Simulation summary

Task: estimate the vdW-DF-cx result for Mn₈N (Fm3̄m, no. 225) (remark: doubtful).
Answer: net spin moment 0.02 μB per atom

Task: estimate the rev-vdW-DF2 result for Pt₂TaTe₆ (C2/m, no. 12).
Answer: mean density of states in a window of roughly ±0.2 eV centred on E_F 0.673 states/eV per atom

Task: estimate the HSE06+D3 result for α-nitrogen (N) (Pa-3 starting geometry) (remark: doubtful: two programs disagree under rev-vdW-DF2).
Answer: mean atomic volume 21.3 A^3/atom

Task: estimate the WC result for ordered Zr₀.₅Ti₀.₅Co (Fm3̄m, no. 225).
Answer: mean density of states in a window of roughly ±0.2 eV centred on E_F 1.087 states/eV per atom, avg. Fermi velocity v_F 2.802 10⁵ m/s, degree of spin polarisation around E_F 15.72 % and maximum local spin moment 0.881 Bohr magnetons

As measured, unstrained V3Si (Pm-3n) has a band gap of 0 eV (a metal, no gap).
Q: What does MN12-SX give for cubic trivanadium silicide (under uniaxial strain of +1.5% in the [111] direction)?
A: The theoretical E_gap is 0.00 eV.

Task: estimate the DFT-PBEsol result for Pb6S2SeTe3 (C2/m) (+1.5% biaxial strain in the (001) plane).
Answer: theoretical E_gap 0.37 eV

Q: What does DFT-r2SCAN give for HfAuCuIn (F4̄3m, no. 216)?
A: The heat of formation is -0.30 eV/atom.

Task: estimate the DFT-PBEsol result for WCu₅ (Amm2, no. 38).
Answer: mean density of states in a window of roughly ±0.2 eV centred on E_F 0.548 states/eV per atom

Task: estimate the DFT-r2SCAN result for Ti₃VCrN₅ (R3m, no. 160) (remark: doubtful).
Answer: mean atomic volume 9.3 A^3/atom

When SiC (3C, F-43m) is measured, the Debye temperature is 1200 K (quoted as acoustic-phonon Debye temperature, approximate). When SiC (phase not stated) is measured, the Poisson's ratio is 0.17 (ceramic grade SiC-1), the Knoop hardness is 2500 kgf/mm² (CVD), the longitudinal speed of sound is 12099 m/s (ceramic) and the transverse speed of sound is 7.5 km/s (ceramic, 298 K, hot-pressed).
Q: What does MACE-MPA-0 (machine-learned potential) give for 2H-silicon carbide?
A: The elastic stiffness coefficient c44 is 128.2 GPa, the isotropic Poisson ratio (VRH) is 0.202, the calculated Vickers hardness (empirical relation) is 24.42 GPa, the longitudinal acoustic velocity (polycrystalline average) is 11.76 km/s, the transverse sound velocity v_t of the polycrystalline aggregate is 7.182 km/s and the elastic Debye temperature θ_D is 1074 K.

Task: estimate the r2SCAN+rVV10 result for Ge₃Se₂S (Amm2, no. 38) (biaxially strained by +0.8% in the (001) plane).
Answer: mean density of states in a window of roughly ±0.2 eV centred on E_F 0.065 states/eV per atom, strain energy E_s 0.577 meV/atom and mean biaxial stress (tension positive) 0.618 GPa

Q: What does DFT-HSE06 give for bismuth sulfide (P2₁/m, no. 11) (in the unit cell of Bi₂Se₃)?
A: The 50th-percentile optical transition energy is 3.965 eV.

Task: estimate the DFT-r2SCAN result for double perovskite strontium aluminum tantalate (Fm3̄m, no. 225) (biaxially strained by +1.5% in the (110) plane).
Answer: 50th-percentile optical transition energy 9.549 eV, strain energy E_s 6.032 meV/atom and mean biaxial stress (tension positive) 5.612 GPa

Q: What does r2SCAN+rVV10 give for K2NiPbO4 (P2/m) (spins ferromagnetic)?
A: The heat of formation is -1.37 eV/atom.

Q: What does r2SCAN+D3(BJ) give for In4SeS3 (Cm)?
A: The hole conductivity effective mass (directional harmonic mean) is 0.283 mₑ.

Q: What does MACE-MPA-0 (machine-learned potential) give for HfVNb₂N₂ (Amm2, no. 38)?
A: The minimum optical phonon frequency ω_min at the Γ point (imaginary modes negative) is -30.65 cm-1.

Q: What does DFT-HSE06 give for SnReSe₄ (C2/m, no. 12)?
A: The mean density of states in a window of roughly ±0.2 eV centred on E_F is 0.241 states/eV per atom, the degree of spin polarisation around E_F is 39.71 % and the maximum local spin moment is 2.080 Bohr magnetons.

In the lab, C11H6ClO3P (P-1) at ambient pressure shows a volume of 11.48 Å³/atom (143 K, diffraction).
Q: What does rVV10 give for C₁₁H₆ClO₃P (P1̄, no. 2) (at p = 4.5 GPa)?
A: The mean atomic volume is 9.3 A^3/atom.

In experiments on In0.4Ga0.6As (alloy, F-43m), the band gap is 0.9 eV (polycrystal, direct, n-type, extrapolated to 0 K, optical absorption).
Q: What does revPBE0 give for ordered In₀.₄Ga₀.₆As (Imm2, no. 44)?
A: The theoretical minimum direct energy gap is 1.372 eV.

Q: What does r2SCAN+D3(BJ) give for C₆H₄BClF₃AsO₂ (C2/c, no. 15)?
A: The mean atomic volume is 13.5 A^3/atom.

In the lab, Li2ZnGeS4 (Pc) shows a volume of 19.84 Å³/atom (296 K, diffraction).
Q: What does DFT-r2SCAN give for Li₂ZnGeS₄ (I4̄2m, no. 121)?
A: The mean atomic volume is 19.7 A^3/atom.

Q: What does DD-r2SCANH give for RbNa2Tl3I6 (C2/m)?
A: The theoretical E_gap is 4.44 eV.

Q: What does MACE-MPA-0 (machine-learned potential) give for iron monosilicide (P6₃/mmc, no. 194) (B4-type starting model)?
A: The total energy with respect to the P213 structure is 729.4 meV/atom.

Experimentally, MnAl6 (Cmcm) has a band gap of 0 eV (metallic, no gap).
Task: estimate the HISS result for MnAl6 (Cmcm).
Answer: theoretical E_gap 0.00 eV